According to r²SCAN+rVV10, monoclinic AgAsSe$_3$F$_6$ in C2/m, no. 12 has a dν/dP of the highest-wavenumber mode of 2.2 cm-1/GPa, a Grüneisen parameter of the highest-frequency mode of 0.09, a minimum mode Grüneisen parameter for frequencies at or above 50 cm-1 of -0.01 and a B of 28 GPa.
According to r²SCAN+rVV10, kermesite (Sb$_2$OS$_2$) in P-1, no. 2 has a dν/dP of the highest-wavenumber mode of 7.6 cm-1/GPa, a Grüneisen parameter of the highest-frequency mode of 0.28, a minimum mode Grüneisen parameter for frequencies at or above 50 cm-1 of -2.3 and a B of 23 GPa.
At the r²SCAN level, rhombohedral YNiAl$_4$Ge$_2$ in R-3m, no. 166 shows a dν/dP of the highest-wavenumber mode of 4.5 cm-1/GPa, a Grüneisen parameter of the highest-frequency mode of 1.24, a minimum mode Grüneisen parameter for frequencies at or above 50 cm-1 of 1.07 and a B of 95 GPa.
When As (R-3m) is measured, the bulk modulus is 63.1 GPa (298 K). At the r²SCAN+rVV10 level, gray As in R-3m, no. 166 shows a dν/dP of the highest-wavenumber mode of -5.9 cm-1/GPa, a Grüneisen parameter of the highest-frequency mode of -0.62, a minimum mode Grüneisen parameter for frequencies at or above 50 cm-1 of -1.65 and a B of 28 GPa.
At the r²SCAN level, tetragonal Y$_5$Ni$_2$Bi in I4/mcm, no. 140 shows a dν/dP of the highest-wavenumber mode of 3.7 cm-1/GPa, a Grüneisen parameter of the highest-frequency mode of 1.40, a minimum mode Grüneisen parameter for frequencies at or above 50 cm-1 of 0.6 and a B of 62 GPa.
At the r²SCAN level, spinel ZnRh$_2$O$_4$ shows a dν/dP of the highest-wavenumber mode of 5.0 cm-1/GPa, a Grüneisen parameter of the highest-frequency mode of 1.63, a minimum mode Grüneisen parameter for frequencies at or above 50 cm-1 of -0.02 and a B of 201 GPa.
At the r²SCAN level, hexagonal AlZr$_3$N$_2$ in P6$_3$/mmc, no. 194 shows a dν/dP of the highest-wavenumber mode of 4.5 cm-1/GPa, a Grüneisen parameter of the highest-frequency mode of 1.57, a minimum mode Grüneisen parameter for frequencies at or above 50 cm-1 of 1.19 and a B of 176 GPa.
At the r²SCAN level, orthorhombic Rb$_2$LiAsO$_4$ in Cmc2$_1$, no. 36 shows a dν/dP of the highest-wavenumber mode of 8.6 cm-1/GPa, a Grüneisen parameter of the highest-frequency mode of 0.38, a minimum mode Grüneisen parameter for frequencies at or above 50 cm-1 of 0.13 and a B of 39 GPa.
According to r²SCAN, ZnSO4·H2O in C2/c has a dν/dP of the highest-wavenumber mode of -9.2 cm-1/GPa, a Grüneisen parameter of the highest-frequency mode of -0.16, a minimum mode Grüneisen parameter for frequencies at or above 50 cm-1 of -3.3 and a B of 57 GPa.
Experiment gives ZnSiO3 (ilmenite) a bulk modulus of 216 GPa (K' assumed 4, static compression XRD). At the r²SCAN level, orthorhombic ZnSiO$_3$ in Pbca, no. 61 shows a dν/dP of the highest-wavenumber mode of 3.5 cm-1/GPa, a Grüneisen parameter of the highest-frequency mode of 0.20 and a B of 63 GPa.
According to r²SCAN, Sc3Ni2Si3 in Cmcm has a dν/dP of the highest-wavenumber mode of 4.2 cm-1/GPa, a Grüneisen parameter of the highest-frequency mode of 1.39, a minimum mode Grüneisen parameter for frequencies at or above 50 cm-1 of 0.7 and a B of 129 GPa.
As measured, Al2O3 (phase not stated) has a bulk modulus of 255 GPa. According to r²SCAN, theta-Al$_2$O$_3$ in C2/m, no. 12 has a dν/dP of the highest-wavenumber mode of 4.3 cm-1/GPa, a Grüneisen parameter of the highest-frequency mode of 1.04, a minimum mode Grüneisen parameter for frequencies at or above 50 cm-1 of -0.39 and a B of 204 GPa.
At the r²SCAN level, tetragonal MnGaGe in P4/nmm, no. 129 shows a dν/dP of the highest-wavenumber mode of 4.7 cm-1/GPa, a Grüneisen parameter of the highest-frequency mode of 1.41, a minimum mode Grüneisen parameter for frequencies at or above 50 cm-1 of 1.2 and a B of 75 GPa.
According to r²SCAN, orthorhombic Sr$_3$VO$_6$ in Cmc2$_1$, no. 36 has a dν/dP of the highest-wavenumber mode of 3.5 cm-1/GPa, a Grüneisen parameter of the highest-frequency mode of 0.26, a minimum mode Grüneisen parameter for frequencies at or above 50 cm-1 of 0.0 and a B of 62 GPa.
In experiments on Ta2N3 (Pnma), the bulk modulus is 319 GPa (powder, experimental bulk modulus from cited work). At the r²SCAN level, η-Ta2N3 in Pnma shows a dν/dP of the highest-wavenumber mode of 3.1 cm-1/GPa, a Grüneisen parameter of the highest-frequency mode of 1.36, a minimum mode Grüneisen parameter for frequencies at or above 50 cm-1 of 1.2 and a B of 347 GPa.
According to r²SCAN, Ba2TaO4 in I4/mmm has a dν/dP of the highest-wavenumber mode of 9.3 cm-1/GPa, a Grüneisen parameter of the highest-frequency mode of 2.14, a minimum mode Grüneisen parameter for frequencies at or above 50 cm-1 of 0.49 and a B of 124 GPa.
At the r²SCAN level, tetragonal BaLa$_2$MnS$_5$ in I4/mcm, no. 140 shows a dν/dP of the highest-wavenumber mode of 7.5 cm-1/GPa, a Grüneisen parameter of the highest-frequency mode of 1.17, a minimum mode Grüneisen parameter for frequencies at or above 50 cm-1 of 0.46 and a B of 59 GPa.
At the r²SCAN+rVV10 level, trigonal ordered Hg$_{0.5}$Cd$_{0.5}$S in P3m1, no. 156 shows a dν/dP of the highest-wavenumber mode of 7.1 cm-1/GPa, a Grüneisen parameter of the highest-frequency mode of 1.49, a minimum mode Grüneisen parameter for frequencies at or above 50 cm-1 of 1.0 and a B of 62 GPa.
At the r²SCAN level, cubic ZrRu$_3$C in Pm-3m, no. 221 shows a dν/dP of the highest-wavenumber mode of 5.1 cm-1/GPa, a Grüneisen parameter of the highest-frequency mode of 2.77, a minimum mode Grüneisen parameter for frequencies at or above 50 cm-1 of 1.6 and a B of 276 GPa.
At the r²SCAN level, tetragonal BaPr$_2$CuO$_5$ in P4/mbm, no. 127 shows a dν/dP of the highest-wavenumber mode of 6.0 cm-1/GPa, a Grüneisen parameter of the highest-frequency mode of 1.22, a minimum mode Grüneisen parameter for frequencies at or above 50 cm-1 of 0.78 and a B of 131 GPa.
According to r²SCAN+U+rVV10, tetragonal VMoO$_5$ in P4/n, no. 85 has a dν/dP of the highest-wavenumber mode of -2.9 cm-1/GPa, a Grüneisen parameter of the highest-frequency mode of -0.10, a minimum mode Grüneisen parameter for frequencies at or above 50 cm-1 of -0.59 and a B of 33 GPa.
According to r²SCAN, orthorhombic ZrPdGe in Pnma, no. 62 has a dν/dP of the highest-wavenumber mode of 3.1 cm-1/GPa, a Grüneisen parameter of the highest-frequency mode of 2.00, a minimum mode Grüneisen parameter for frequencies at or above 50 cm-1 of 1.6 and a B of 160 GPa.
According to r²SCAN+U, orthorhombic AlWO$_4$ in Cmmm, no. 65 has a dν/dP of the highest-wavenumber mode of 4.9 cm-1/GPa, a Grüneisen parameter of the highest-frequency mode of 1.38, a minimum mode Grüneisen parameter for frequencies at or above 50 cm-1 of -3.88 and a B of 248 GPa.
At the r²SCAN level, BaLu2O4 in Pnma shows a dν/dP of the highest-wavenumber mode of 5.3 cm-1/GPa, a Grüneisen parameter of the highest-frequency mode of 1.23, a minimum mode Grüneisen parameter for frequencies at or above 50 cm-1 of 0.3 and a B of 135 GPa.
According to r²SCAN, tetragonal Nb$_5$Ga$_3$ in I4/mcm, no. 140 has a dν/dP of the highest-wavenumber mode of 2.8 cm-1/GPa, a Grüneisen parameter of the highest-frequency mode of 1.64, a minimum mode Grüneisen parameter for frequencies at or above 50 cm-1 of 1.0 and a B of 176 GPa.
According to r²SCAN+rVV10, rhombohedral SbSiSe$_3$ in R-3, no. 148 has a dν/dP of the highest-wavenumber mode of 2.4 cm-1/GPa, a Grüneisen parameter of the highest-frequency mode of 0.11, a minimum mode Grüneisen parameter for frequencies at or above 50 cm-1 of 0.1 and a B of 25 GPa.
At the r²SCAN+rVV10 level, Ag2HgSnSe4 in Pmn21 shows a dν/dP of the highest-wavenumber mode of 6.0 cm-1/GPa, a Grüneisen parameter of the highest-frequency mode of 1.24, a minimum mode Grüneisen parameter for frequencies at or above 50 cm-1 of -0.4 and a B of 49 GPa.
As measured, Al4C3 (R-3m) has a bulk modulus of 233 GPa. According to r²SCAN, rhombohedral Al$_4$C$_3$ in R-3m, no. 166 has a dν/dP of the highest-wavenumber mode of 5.9 cm-1/GPa, a Grüneisen parameter of the highest-frequency mode of 1.14, a minimum mode Grüneisen parameter for frequencies at or above 50 cm-1 of -0.07 and a B of 171 GPa.
At the r²SCAN level, trigonal Sr$_3$Ti$_2$RuO$_9$ in P-3m1, no. 164 shows a dν/dP of the highest-wavenumber mode of 7.0 cm-1/GPa, a Grüneisen parameter of the highest-frequency mode of 1.66, a minimum mode Grüneisen parameter for frequencies at or above 50 cm-1 of -0.5 and a B of 191 GPa.
According to r²SCAN, PbFCl-type PrOCl in P4/nmm, no. 129 has a dν/dP of the highest-wavenumber mode of 4.0 cm-1/GPa, a Grüneisen parameter of the highest-frequency mode of 0.68, a minimum mode Grüneisen parameter for frequencies at or above 50 cm-1 of 0.68 and a B of 81 GPa.
At the r²SCAN level, tetragonal HfVGe in I4/mmm, no. 139 shows a dν/dP of the highest-wavenumber mode of 3.5 cm-1/GPa, a Grüneisen parameter of the highest-frequency mode of 1.67, a minimum mode Grüneisen parameter for frequencies at or above 50 cm-1 of 1.2 and a B of 140 GPa.
At the r²SCAN level, α″-Fe$_8$N shows a dν/dP of the highest-wavenumber mode of 5.1 cm-1/GPa, a Grüneisen parameter of the highest-frequency mode of 1.41, a minimum mode Grüneisen parameter for frequencies at or above 50 cm-1 of 0.4 and a B of 195 GPa.